{"formula": "Ag", "sg": "Fm-3m, no. 225", "case": "(001) facet, thickness t = 12.4 Å", "measured": "Ag (Fm-3m): mean surface energy 1.14 J/m² (crystal-vapor)", "xc": "DFT-PBE", "surface energy σ [J/m²]": 0.8}
{"formula": "AgCuAl2 intermetallic", "sg": "Imm2, no. 44", "xc": "EAM (force field)", "remark": "doubtful: it relaxed to a cell whose proportions differ from the given one's by over 8%", "shear modulus (VRH average) [GPa]": 34.25, "Young's modulus (Voigt–Reuss–Hill average) [GPa]": 93.19, "νH": 0.361, "polycrystalline P-wave velocity [km s⁻¹]": 5.143, "isotropic aggregate VS [km s⁻¹]": 2.402, "elastic-constant Debye temperature TD [K]": 321.1}
{"formula": "Cd3Hg3S3TeSe2", "sg": "P31m", "xc": "PET-OMAD-S (machine-learned potential)", "volume [Å³ per atom]": 28}
{"formula": "Sb2Se2Te", "sg": "R-3m, no. 166", "case": "2D sheet, 1-layer", "xc": "revPBE+D3(BJ)", "VBM depth below vacuum [eV]": 5.3}
{"formula": "TaSiC2", "sg": "R3m, no. 160", "case": "(11-20) facet, thickness t = 4.8 Å", "xc": "DFT-PBEsol", "WF [eV]": 4.5}
{"formula": "Au3In intermetallic", "sg": "I4/mmm, no. 139", "case": "(100) facet, thickness t = 4.1 Å", "xc": "PET-OMAD-S (machine-learned potential)", "surface energy σ [J/m²]": 1.0}
{"formula": "TlGeF3", "sg": "P2_1/m, no. 11", "xc": "rev-vdW-DF2", "volume [Å³ per atom]": 20}
{"formula": "TiSnS4", "sg": "P2/m", "xc": "PBE+D3(BJ)", "average interlayer spacing [Å]": 5.581}
{"formula": "ScZn2Te3H", "sg": "P-6m2, no. 187", "case": "(11-20) facet, thickness t = 5.8 Å", "xc": "AM05", "calculated band gap [eV]": 0.7}
{"formula": "In8TeSSe6", "sg": "P3m1, no. 156", "case": "Va_In (q = 0) (site 4 of 8), 48 atoms per supercell", "xc": "rVV10", "remark": "doubtful", "cell spin magnetic moment [μ_B]": 0.366, "highest spin moment of any atom [μ_B]": 0.057}
{"formula": "SnSi2Ge3", "sg": "I-4m2, no. 119", "case": "(100) facet, H-terminated 6.1 Å slab", "xc": "DFT-PBEsol", "VBM depth below vacuum [eV]": 4.5}
{"formula": "scandium lead niobium oxide ScPb2NbO6", "sg": "Amm2, no. 38", "measured": "ScPb2NbO6 (alloy, Pm-3m): band gap 3.2 eV (optical absorption edge)", "xc": "DFT-r2SCAN", "calculated width of the largest electronic gap close to EF [eV]": 3.202, "calculated energy gap between occupied and unoccupied states [eV]": 3.202}
{"formula": "GeSn5N8", "sg": "Pm", "xc": "DFT-PBE", "formation energy per atom [eV per atom]": 0.3}
{"formula": "cesium rubidium gallium sulfide CsRb3Ga4S8", "sg": "C2, no. 5", "xc": "PBE+D3", "orientationally averaged effective hole mass (harmonic average) [m0]": 1.727, "energy relative to the composition-weighted average of CsGaS2 and RbGaS2 in their C2/c forms [meV per atom]": 2.178}
{"formula": "InGaP2", "sg": "P3m1", "case": "(11-20) surface, 8.0 Å film", "xc": "HSE06@PBE", "electron affinity (EA) [eV]": 3.5}
{"formula": "hafnium molybdenum nitride HfMoN2", "sg": "P-6m2, no. 187", "case": "(11-20) facet, thickness t = 5.5 Å", "xc": "DFT-PBE", "mean nearest-neighbour (NN) spacing [Å]": 2.106, "slab thickness between the outermost nuclei [Å]": 4.402, "minimum nearest-neighbour distance [Å]": 2.019}
{"formula": "W3MoS5Te2Se", "sg": "Pm", "xc": "DFT-PBE", "remark": "doubtful", "effective mass of electrons [m0]": 0.98}
{"formula": "Ti2TaNbAl12 intermetallic", "sg": "Pmmm, no. 47", "case": "Va_Ti (q = 0), pure-element reservoirs, 32-atom supercell", "xc": "DFT (LDA)", "remark": "doubtful: it includes the strain energy of another functional's geometry", "E_f [eV]": 2.8}
{"formula": "lanthanum ruthenium boride LaRu3B2", "sg": "P6/mmm, no. 191", "measured": "volume 13.63 Å³/atom (diffraction)", "xc": "MACE-MPA-0 (machine-learned potential)", "volume [Å³ per atom]": 14}
{"formula": "hafnium tin sulfide HfSn3S8", "sg": "R-3m, no. 166", "case": "Va_S (q = 0) (next to 1 Hf and 2 Sn), pure-element reservoirs, 24-atom supercell", "xc": "DFT (LDA)", "remark": "doubtful: it includes the strain energy of another functional's geometry", "E_f [eV]": 1.4}
{"formula": "titanium molybdenum nitride TiMoN2", "sg": "P6_3/mmc, no. 194", "case": "(11-20) facet, thickness t = 5.7 Å", "xc": "DFT-r2SCAN", "WF [eV]": 3.5}
{"formula": "calcite-type CoCO3", "case": "Cu_Co, 1/8 substitution", "xc": "DFT-PBE", "cell length a [Å]": 4.686, "c-axis length [Å]": 15.05, "average of the 6 shortest interatomic distances from the doping site [Å]": 2.170, "relative change in mean atomic volume [%]": 0.051}
{"formula": "cobalt copper silicide CoCuSi2", "sg": "Pmn2_1, no. 31", "case": "(100) facet, thickness t = 12.0 Å", "xc": "MACE-MPA-0 (machine-learned potential)", "surface energy σ [J/m²]": 1.6}
{"formula": "aluminum gallium phosphide Al2GaP3", "sg": "Cmc2_1, no. 36", "xc": "DFT (LDA)", "remark": "doubtful: it includes the strain energy of another functional's geometry", "energy relative to the composition-weighted average of GaP and AlP in their P63mc forms [meV per atom]": 2.491}
{"formula": "AgHgTeI", "sg": "Pmma, no. 51", "xc": "PET-OMAD-S (machine-learned potential)", "shear modulus (VRH average) [GPa]": 6.50, "Young's modulus (Voigt–Reuss–Hill average) [GPa]": 17.54}
{"formula": "GeSi5N8", "sg": "R-3m", "case": "O substituting for N (next to 4 Si), 1 in 16", "xc": "MACE-MPA-0 (machine-learned potential)", "substitutional energy [eV]": -1.7}
{"formula": "CsScMoWO8", "sg": "P3m1, no. 156", "xc": "DFT-PBE", "crystal density [g/cm3]": 3.843, "mean nearest-neighbour (NN) spacing [Å]": 1.937, "cell length a [Å]": 5.893, "c-axis length [Å]": 8.414, "average distance from Mo to its 4 nearest neighbors [Å]": 1.776, "average distance from W to its 4 nearest neighbors [Å]": 1.788}
{"formula": "AlB2-type NbB2", "case": "(10-11) facet, thickness t = 16.6 Å", "xc": "DFT-r2SCAN", "mean nearest-neighbour (NN) spacing [Å]": 1.978, "slab thickness between the outermost nuclei [Å]": 15.20, "minimum nearest-neighbour distance [Å]": 1.701}
{"formula": "MoGeSi", "sg": "I4mm, no. 107", "xc": "PET-OMat-S (machine-learned potential)", "minimum optical phonon frequency ω_min at the Γ point (imaginary modes negative) [cm-1]": 185.7}
{"formula": "zinc-blende GaP", "sg": "F-43m", "case": "(110) surface, 11.6 Å film", "measured": "bulk GaP (F-43m): smallest direct gap 2.78 eV (298 K, at zone centre)", "xc": "rSCAN", "calculated smallest direct gap [eV]": 2.050}
{"formula": "Cd3SeTe2", "sg": "Imm2", "case": "(010) surface, 20.2 Å film", "xc": "DFT-r2SCAN", "VBM depth below vacuum [eV]": 5.6}
{"formula": "HfPtSi2", "sg": "Pmn21", "case": "(010) surface, 22.8 Å film", "xc": "DFT-PBEsol", "DOS within ~0.2 eV of EF [states/eV per atom]": 0.363}